{"formula": "VFeCoNi", "sg": "#47", "case": "keeping the VFeCoAg lattice", "xc": "PBEsol+SOC", "remark": "doubtful", "magnetic moment per atom [Bohr magnetons per atom]": 0.46}
{"formula": "Cu3I2ClBr6", "sg": "C2/m", "xc": "r²SCAN", "avg. NN distance at the Cu site (6 neighbors) [Å]": 2.727}
{"formula": "Nb3TeSe5", "sg": "#8", "xc": "rVV10", "mean atomic volume [Å³ per atom]": 23.6}
{"formula": "Be2SnGePAs3", "sg": "#1", "case": "under an applied pressure of 1.5 GPa", "xc": "HSE06", "calculated minimum direct band gap [eV]": 1.591, "direction-averaged hole mass mh (harmonic mean) [m0]": 0.206}
{"formula": "ZrSO", "sg": "#62", "xc": "r2SCAN+rVV10", "mean atomic volume [Å³ per atom]": 16.4, "observed": "ZrSO (P213): volume = 15.40 Å³/atom (diffraction)"}
{"formula": "CuGa2S4", "sg": "#164", "xc": "rVV10", "mean density of states in a window of roughly ±0.2 eV centred on EF [states/eV per atom]": 0.393}
{"formula": "Hg4Zn3Te7", "sg": "#160", "case": "ordered, space group R3m, 29% unlike pairs", "xc": "HSE06", "calculated minimum direct band gap [eV]": 0.499}
{"formula": "Hf3Zr2VN6", "sg": "#156", "case": "(0001) biaxial strain, ε = +1%", "xc": "HISS", "mean atomic volume [Å³ per atom]": 11.3}
{"formula": "ZrIr2Si2", "sg": "I4/mmm", "xc": "HSE06", "calculated bandgap energy [eV]": 0.00}
{"formula": "Sr2Ca2SiGe", "sg": "#74", "case": "(001) biaxial strain, ε = +1.5%", "xc": "HSE06", "mean atomic volume [Å³ per atom]": 32.3}
{"formula": "ZnPbSn2O6", "sg": "#146", "xc": "PBEsol", "calculated bandgap energy [eV]": 0.80}
{"formula": "Pb3SeTe2", "sg": "#139", "xc": "r²SCAN", "mean atomic volume [Å³ per atom]": 33.1}
{"formula": "BaSr3O8", "sg": "#69", "case": "uniaxial [001] strain of -1%", "xc": "r²SCAN", "calculated minimum direct band gap [eV]": 2.615}
{"formula": "Li2CN2", "sg": "#139", "case": "+1% (001) biaxial strain, out-of-plane dimension fixed", "xc": "LDA", "direction-averaged hole mass mh (harmonic mean) [m0]": 1.056, "strain energy per atom [meV/atom]": 0.191, "average in-plane stress (tensile positive) [GPa]": 1.028}
{"formula": "VW3C2N2", "sg": "P3m1", "xc": "PET-OMat-S (machine-learned potential)", "lowest zone-center optical phonon frequency (negative if imaginary) [cm-1]": 87.79}
{"formula": "Mg4RhPd2Ag", "sg": "#166", "xc": "PET-OMat-S (machine-learned potential)", "mean atomic volume [Å³ per atom]": 16.4}